At the PBE level, La2Ni3Zn3Si3 (space group P-62m, #189) shows an average volume per atom of 17.5 A^3/atom.
At the Tersoff (force field) level, α-quartz silicon dioxide (space group P3_221, #154) (+0.5% biaxial strain in the (0001) plane) shows an average volume per atom of 13.8 A^3/atom. Experiment gives unstrained SiO2 (P3121) a volume of 12.56 Å³/atom (diffraction).
At the rev-vdW-DF2 level, bcc indium shows an average volume per atom of 27.6 A^3/atom. Measurements on In (I4/mmm) find a volume of 25.49 Å³/atom (diffraction).
According to PBE, CoPtPdNi (space group Cmmm, #65) (+0.5% uniaxial strain along [001]) has an average volume per atom of 13.5 A^3/atom.
At the PBE level, AuAg (space group R-3m, #166) shows an average volume per atom of 18.0 A^3/atom.
According to r²SCAN, Sr2ZrTiO6 (space group I4/m, #87) has an average volume per atom of 12.9 A^3/atom.
According to PBEsol, Hf2ZrSiO8 (space group R3m, #160) has an average volume per atom of 10.0 A^3/atom.
According to MACE-MPA-0 (machine-learned potential), Ti2SnO6 (space group C222, #21) has an average volume per atom of 21.4 A^3/atom.
According to LDA, CdZnTe2 (space group P3m1) has an average volume per atom of 30.5 A^3/atom.
According to optB88-vdW, ZrSSe (space group P3m1, #156) has an average volume per atom of 24.5 A^3/atom.
At the PET-OMat-S (machine-learned potential) level, AgCu2AuSn2 (space group I4mm, #107) (at 3 GPa) shows an average volume per atom of 18.1 A^3/atom.
According to MS2, SiGe (space group P-6m2, #187) has an average volume per atom of 21.4 A^3/atom.
According to PBEsol, Ta5C6 (space group P6_3/mcm, #193) has an average volume per atom of 11.7 A^3/atom.
At the PBE level, Al6N5P (space group Cm) (-1% biaxial strain in the (001) plane) shows an average volume per atom of 11.9 A^3/atom.
At the PBEsol level, SrPd2As2 (space group I4/mmm, #139) (+1% biaxial strain in the (001) plane) shows an average volume per atom of 19.7 A^3/atom.
At the LDA level, Mn2SeTe (space group P-6m2, #187) (+0.5% biaxial strain in the (11-20) plane) shows an average volume per atom of 19.5 A^3/atom.
At the PBEsol level, Co5Mo3 (space group R32, #155) shows an average volume per atom of 12.0 A^3/atom.
At the r²SCAN level, HfZrTiN3 (space group P3m1, #156) shows an average volume per atom of 11.1 A^3/atom.
At the MACE-MPA-0 (machine-learned potential) level, HfAg3C (space group Pm-3m, #221) shows an average volume per atom of 16.8 A^3/atom.
According to PBEsol, KLiTa2O6 (space group R3, #146) has an average volume per atom of 12.3 A^3/atom.
According to EAM (force field), WMoCuAl5 (space group P4/mmm, #123) (+1.5% biaxial strain in the (110) plane) has an average volume per atom of 16.5 A^3/atom.
According to PBE, wurtzite cadmium(II) oxide (+1% biaxial strain in the (11-20) plane) has an average volume per atom of 17.2 A^3/atom. When unstrained CdO (Fm-3m) is measured, the volume is 12.94 Å³/atom (diffraction).
According to PET-OMat-S (machine-learned potential), TiTaC2 (space group R-3m, #166) has an average volume per atom of 10.7 A^3/atom.
According to PBEsol, wolframite-type MgWO4 (space group P2/c) (-3% biaxial strain in the (010) plane) has an average volume per atom of 10.6 A^3/atom. Experiment gives unstrained MgWO4 (P2/c) a volume of 11.00 Å³/atom (diffraction).